DFT results

| formula | symmetry | case | method | calculated E_gap [eV] | measured |
|---|---|---|---|---|---|
| MoP₂ | Cmc2₁, orthorhombic | -2% biaxial strain in the (100) plane | r²SCAN+rVV10 | 0.00 | unstrained MoP2 (orthorhombic Cmc21): band gap = 0 eV (metallic, no gap) |
| Fe₉SnSi₂ | Immm, orthorhombic | - | r²SCAN | 0.00 | - |
| LiIn₂BiS₂ | I-4m2, tetragonal | - | HSE06 | 0.00 | - |
| Cu₂CdSiSTe₂Se | Cm, monoclinic | +1.2% shear strain between [100] and [010] | evGW0@r²SCAN | 0.99 | - |